Simulation summary

At the PET-OMat-S (machine-learned potential) level, B1 magnesium monosulfide shows a directionally averaged lattice thermal conductivity κ_L at 300 K of 15.41 W/m·K and a mean κ_lat of the monoisotopic crystal at T = 300 K of 16.10 W/m·K. At the PET-OMat-S+D3(BJ) (machine-learned potential) level, GaAl4N5 (I4/m) (at 8 GPa) shows a directionally averaged lattice thermal conductivity κ_L at 300 K of 35.90 W/m·K, a basal-plane (⊥ c) lattice thermal conductivity at T = 300 K of 33.53 W/m·K, a c-axis lattice thermal conductivity at 300 K of 40.64 W/m·K and a mean κ_lat of the monoisotopic crystal at T = 300 K of 36.21 W/m·K. At the r2SCAN+D3(BJ) level, trigonal tin platinum sulfide SnPtS4 (No. 156) (superlattice period 1 + 1) shows a directionally averaged lattice thermal conductivity κ_L at 300 K of 36.38 W/m·K, a basal-plane (⊥ c) lattice thermal conductivity at T = 300 K of 53.82 W/m·K, a c-axis lattice thermal conductivity at 300 K of 1.523 W/m·K and a mean κ_lat of the monoisotopic crystal at T = 300 K of 37.55 W/m·K. According to PBEsol, CuScO2 (C2/m) has a directionally averaged lattice thermal conductivity κ_L at 300 K of 16.86 W/m·K, a basal-plane (⊥ c) lattice thermal conductivity at T = 300 K of 15.52 W/m·K, a c-axis lattice thermal conductivity at 300 K of 19.52 W/m·K and a mean κ_lat of the monoisotopic crystal at T = 300 K of 17.06 W/m·K. At the r2SCAN level, MgZnO2 (P-4m2) (-2% biaxial strain in the (001) plane) shows a directionally averaged lattice thermal conductivity κ_L at 300 K of 35.58 W/m·K, a basal-plane (⊥ c) lattice thermal conductivity at T = 300 K of 41.14 W/m·K, a c-axis lattice thermal conductivity at 300 K of 24.48 W/m·K and a mean κ_lat of the monoisotopic crystal at T = 300 K of 38.15 W/m·K. According to PET-OMAD-S+D3(BJ) (machine-learned potential), monoclinic hafnium zirconium oxide Hf3ZrO8 (No. 12) has a directionally averaged lattice thermal conductivity κ_L at 300 K of 13.64 W/m·K and a mean κ_lat of the monoisotopic crystal at T = 300 K of 13.72 W/m·K. At the PET-OMat-S (machine-learned potential) level, zinc-blende beryllium monoxide (under biaxial strain of -3% in the (001) plane) shows a directionally averaged lattice thermal conductivity κ_L at 300 K of 417.3 W/m·K, a basal-plane (⊥ c) lattice thermal conductivity at T = 300 K of 418.1 W/m·K, a c-axis lattice thermal conductivity at 300 K of 415.5 W/m·K and a mean κ_lat of the monoisotopic crystal at T = 300 K of 427.3 W/m·K. In the lab, unstrained BeO (P63mc) shows a thermal conductivity of 220 W/(m K). In the lab, unstrained BeO (bromellite, P63mc) shows a thermal conductivity of 370 W/(m K) (in the basal plane). At the PET-OMAD-S+D3(BJ) (machine-learned potential) level, 4H-SnS2 (P63mc) (at 6 GPa) shows a directionally averaged lattice thermal conductivity κ_L at 300 K of 13.54 W/m·K, a basal-plane (⊥ c) lattice thermal conductivity at T = 300 K of 16.96 W/m·K, a c-axis lattice thermal conductivity at 300 K of 6.686 W/m·K and a mean κ_lat of the monoisotopic crystal at T = 300 K of 14.21 W/m·K. Measurements on SnS2 (P-3m1) find a thermal conductivity of 3.45 W/(m K) (nanostructure, 16 nm, in the basal plane, 295 K, microfabricated thermoelectric measurement platform). According to PBEsol, rhombohedral mercury zinc selenide HgZn3Se4 (No. 160) (remark: doubtful) has a directionally averaged lattice thermal conductivity κ_L at 300 K of 2.194 W/m·K, a c-axis lattice thermal conductivity at 300 K of 0.862 W/m·K and a mean κ_lat of the monoisotopic crystal at T = 300 K of 2.252 W/m·K. According to PET-OMat-S (machine-learned potential), anatase-type zirconium(IV) oxide (under biaxial strain of -1.2% in the (110) plane) has a directionally averaged lattice thermal conductivity κ_L at 300 K of 13.40 W/m·K, a basal-plane (⊥ c) lattice thermal conductivity at T = 300 K of 16.07 W/m·K, a c-axis lattice thermal conductivity at 300 K of 8.063 W/m·K and a mean κ_lat of the monoisotopic crystal at T = 300 K of 13.53 W/m·K. Experimentally, unstrained ZrO2 (phase not stated) has a thermal conductivity of 1.97 W/(m K) (crucible material), a thermal conductivity of 2 W/(m K) (typical value) and a thermal conductivity of 0.0195 W/(cm K) (ceramic, 298 K). At the rev-vdW-DF2 level, rock-salt zinc monoxide (No. 225) shows a directionally averaged lattice thermal conductivity κ_L at 300 K of 8.255 W/m·K and a mean κ_lat of the monoisotopic crystal at T = 300 K of 8.355 W/m·K. Experimentally, ZnO (wurtzite, P63mc) has a thermal conductivity of 0.54 W/(cm K) (approximate value). According to PET-OMAD-S (machine-learned potential), tetragonal B2C2Ca (No. 140) has a directionally averaged lattice thermal conductivity κ_L at 300 K of 32.58 W/m·K, a basal-plane (⊥ c) lattice thermal conductivity at T = 300 K of 41.52 W/m·K, a c-axis lattice thermal conductivity at 300 K of 14.70 W/m·K and a mean κ_lat of the monoisotopic crystal at T = 300 K of 35.81 W/m·K. At the r2SCAN level, cubic aluminium antimonide (under an applied pressure of 2 GPa) shows a directionally averaged lattice thermal conductivity κ_L at 300 K of 58.57 W/m·K and a mean κ_lat of the monoisotopic crystal at T = 300 K of 60.41 W/m·K. As measured, AlSb (sphalerite, F-43m) at ambient pressure has a thermal conductivity of 60 W/(m K) (300 K). At the PET-OMAD-S+D3(BJ) (machine-learned potential) level, tetragonal aluminum gallium nitride AlGaN2 (No. 123) (superlattice period 1 + 1) shows a directionally averaged lattice thermal conductivity κ_L at 300 K of 30.28 W/m·K, a basal-plane (⊥ c) lattice thermal conductivity at T = 300 K of 33.29 W/m·K, a c-axis lattice thermal conductivity at 300 K of 24.27 W/m·K and a mean κ_lat of the monoisotopic crystal at T = 300 K of 30.52 W/m·K. At the PET-OMAD-S (machine-learned potential) level, orthorhombic Al5As2P2Sb (No. 44) (under an applied pressure of 2 GPa) shows a directionally averaged lattice thermal conductivity κ_L at 300 K of 22.38 W/m·K and a mean κ_lat of the monoisotopic crystal at T = 300 K of 22.51 W/m·K. According to PBEsol, cubic boron antimonide (No. 216) has a directionally averaged lattice thermal conductivity κ_L at 300 K of 362.5 W/m·K and a mean κ_lat of the monoisotopic crystal at T = 300 K of 629.4 W/m·K. At the PBEsol level, orthorhombic Hf2O8SiSn (No. 65) (remark: doubtful: two programs disagree under PBEsol) shows a directionally averaged lattice thermal conductivity κ_L at 300 K of 16.83 W/m·K and a mean κ_lat of the monoisotopic crystal at T = 300 K of 17.00 W/m·K. According to PET-OMat-S (machine-learned potential), trigonal sodium scandium selenide NaScSe2 (No. 164) has a directionally averaged lattice thermal conductivity κ_L at 300 K of 3.580 W/m·K, a basal-plane (⊥ c) lattice thermal conductivity at T = 300 K of 4.574 W/m·K, a c-axis lattice thermal conductivity at 300 K of 1.593 W/m·K and a mean κ_lat of the monoisotopic crystal at T = 300 K of 3.636 W/m·K. At the PBEsol level, chalcopyrite silver thioaluminate (remark: doubtful) shows a directionally averaged lattice thermal conductivity κ_L at 300 K of 1.248 W/m·K, a basal-plane (⊥ c) lattice thermal conductivity at T = 300 K of 1.280 W/m·K and a mean κ_lat of the monoisotopic crystal at T = 300 K of 1.253 W/m·K. At the PET-MAD-S 1.6 (machine-learned potential) level, orthorhombic AlB2N3 (No. 36) shows a directionally averaged lattice thermal conductivity κ_L at 300 K of 111.8 W/m·K and a mean κ_lat of the monoisotopic crystal at T = 300 K of 116.5 W/m·K. According to r2SCAN, CaCdF4 (Pmmn) (2 + 2 superlattice) has a directionally averaged lattice thermal conductivity κ_L at 300 K of 3.937 W/m·K and a mean κ_lat of the monoisotopic crystal at T = 300 K of 3.946 W/m·K. According to r2SCAN, chalcopyrite zinc silicon nitride (under biaxial strain of +2.4% in the (001) plane) has a directionally averaged lattice thermal conductivity κ_L at 300 K of 38.78 W/m·K, a basal-plane (⊥ c) lattice thermal conductivity at T = 300 K of 37.59 W/m·K, a c-axis lattice thermal conductivity at 300 K of 41.18 W/m·K and a mean κ_lat of the monoisotopic crystal at T = 300 K of 40.29 W/m·K. At the r2SCAN level, zinc-blende GaSb (F-43m) shows a directionally averaged lattice thermal conductivity κ_L at 300 K of 38.05 W/m·K and a mean κ_lat of the monoisotopic crystal at T = 300 K of 39.04 W/m·K. In experiments on it, the thermal conductivity is 0.35 W/(cm K) (zincblende, 300 K). According to PET-MAD-S 1.6 (machine-learned potential), orthorhombic magnesium zinc oxide MgZn3O4 (No. 65) (-1.6% axial strain in the [100] direction) has a directionally averaged lattice thermal conductivity κ_L at 300 K of 10.20 W/m·K and a mean κ_lat of the monoisotopic crystal at T = 300 K of 10.35 W/m·K.